Formula; Symmetry; measured; Functional; Volume per atom [Å3/atom]
monoclinic Si2OS3; P2/c, monoclinic; -; r2SCAN+rVV10; 22
tetragonal ordered Cs1.5Rb0.5PbSi; I-4c2, tetragonal; -; HSE06; 43
monoclinic ZnHg2Tl2S4; C2/c, monoclinic; -; r2SCAN+rVV10; 24
tetragonal Cd2HgRbTe3; P42/mnm, tetragonal; -; r2SCAN; 37
TaNiB; Pnma; -; r2SCAN; 11
orthorhombic CdRb2GeTe4; Fddd, orthorhombic; -; r2SCAN+rVV10; 38
cubic BiMg23Sr6; Fm-3m, cubic; -; r2SCAN; 28
rhombohedral TaNi3Li3O7; R3, rhombohedral; -; r2SCAN+U; 9
rhombohedral Ge3Sb4Te3; R3m, rhombohedral; -; r2SCAN+rVV10; 29
hexagonal Pd3BaSb5; P6/mmm, hexagonal; -; r2SCAN; 27
tetragonal BeZn5Se4Br4; P-42m, tetragonal; -; HSE06; 27
Nb6SiSb; F4132; -; r2SCAN; 18
triclinic Sn2In3Cd6Cu3S14; P1, triclinic; -; r2SCAN+rVV10; 23
cubic Be7Cr; Fm-3m, cubic; -; r2SCAN; 9
monoclinic Zr15MgLi4N20; Pm, monoclinic; -; r2SCAN; 12
InGe2As; Pmm2; -; r2SCAN+rVV10; 25
LiGaAl3P3S2; Cmc21; -; r2SCANh; 20
orthorhombic ErTeI; Pmmn, orthorhombic; -; rev-vdW-DF2; 37
cinnabar-type HgSe; -; HgSe (F-43m): volume = 27.98 Å³/atom (diffraction); r2SCAN+rVV10; 26
rhombohedral AlZnPSe; R3m, rhombohedral; -; r2SCAN+rVV10; 21
rhombohedral Ti6ScB4N5; R3m, rhombohedral; -; PBEsol; 9
triclinic K10GeP4O16; P1, triclinic; -; r2SCAN; 17
monoclinic SnCa4Te5; C2/m, monoclinic; -; r2SCAN; 33
tetragonal CoThGe3; I4mm, tetragonal; -; r2SCAN; 18
orthorhombic Pd3NiO4; Pmmm, orthorhombic; -; r2SCAN+U; 12
Na4Cu2GeSbS2; I4/mmm; -; vdW-DF3-opt2; 20
rhombohedral CrCuSe2; R3m, rhombohedral; volume = 18.89 Å³/atom (diffraction); r2SCAN+rVV10; 19
triclinic NiTl2As4Se8; P-1, triclinic; -; r2SCAN+rVV10; 26
monoclinic Bi3S4Br; C2/m, monoclinic; -; r2SCAN; 35
blossite (V2Cu2O7); -; volume = 12.71 Å³/atom (diffraction); r2SCAN+U; 13
β-SrCN2; -; volume = 17.12 Å³/atom (293 K, diffraction); r2SCAN+rVV10; 17
hexagonal Zn2Zr; P63/mmc, hexagonal; Zn2Zr (Fd-3m): volume = 16.86 Å³/atom (diffraction); r2SCAN; 17